Simulation summary

[PBEsol] BaSrTi2O6 (space group Cm), neutral Ti vacancy (site 1 of 2), 30-atom cell: theoretical largest eigenvalue gap in the neighborhood of the Fermi level = 1.724 eV, theoretical E_LUMO − E_HOMO = 0.000 eV; vs experiment: BaSrTi2O6 (alloy, Pm-3m): band gap 3.46 eV (film, optical absorption edge)
[revPBE] CoCu3 (space group #221), (1 1 1)-oriented surface, 8.2 Å thick (remark: doubtful: it includes the strain energy of another functional's geometry): E_surf = 1.62 J/m²